According to r2SCAN+D3(BJ)-ATM, ScNbO4 (P-4m2) has a ΔHf of -3.3 eV/atom.
At the PET-OMat-S (machine-learned potential) level, Ti2WAl9 (P4/mmm) (-1.6% uniaxial deformation along [001]) shows a volume per atom of 16 Å³ per atom.
At the PBEsol level, CuGaW2O8 (P2) (under biaxial strain of +3% in the (001) plane) shows a volume per atom of 11 Å³ per atom.
According to PBE, Tm2MnS3Se (Cmc21) has a ΔHf of -1.8 eV/atom.
At the SevenNet-l3i5 (machine-learned potential) level, Sr2MnReO6 (Fm-3m) shows a volume per atom of 13 Å³ per atom.
At the PBEsol level, CuInSe2 (P-4m2) (pressurized to 1 GPa) (remark: doubtful) shows a lowest zone-centre optic mode frequency (negative when imaginary) of 33.77 1/cm.
At the r2SCAN0 level, ferroelectric LiTaO3 (R3c) (under biaxial strain of +0.75% in the (0001) plane) shows a calculated band gap of 6.3 eV. When unstrained LiTaO3 (R3c) is measured, the band gap is 4.8 eV (powder, UV-vis diffuse reflectance).
At the HSE06@PBE level, BeCl2 (P-3m1) (+0.8% uniaxial deformation along [1-100]) shows a calculated band gap of 7.2 eV.
According to PBE, In2GaAlSe6 (Cm) has a ΔHf of -0.5 eV/atom.
At the r2SCAN level, TiSnTaS6 (P3m1) (under biaxial strain of +2% in the (0001) plane) shows a DOS within ~0.2 eV of EF of 0.309 states/eV per atom.
At the PBEsol level, CdAl2O4 (Fd-3m) (fixed ZnAl2O4 cell) (remark: doubtful) shows a hole eff. mass (directional harmonic avg.) of 0.742 m0.
According to PBE, SnGeSb2TeSe4 (Cm) has a volume per atom of 30 Å³ per atom.
At the MACE-MPA-0 (machine-learned potential) level, Li2Zn2InSb (R3m) (remark: without LO-TO splitting) shows a highest phonon wavenumber at q = 0 (without LO–TO splitting) of 277 1/cm.
At the PET-OMAD-S (machine-learned potential) level, Sr4Cd4Pb3Te3 (Cm) shows a volume per atom of 32 Å³ per atom.
At the PET-MAD-S 1.6 (machine-learned potential) level, TaTi4C5 (I4/mmm) (under biaxial strain of +0.8% in the (100) plane) shows a strain energy of 2.161 meV atom⁻¹ and a ⟨σ∥⟩ (tension positive) of 4.137 GPa.
At the LDA level, InAlN2 (Pmc21) (under biaxial strain of +1.6% in the (001) plane) shows a calculated band gap of 1.5 eV. Experiment gives Al0.5In0.5N (alloy, wurtzite, P63mc) an optical gap of 2.56 eV (film, sputtered on sapphire, degenerate n-type 10^20-10^21 cm-3, Burstein-Moss shifted).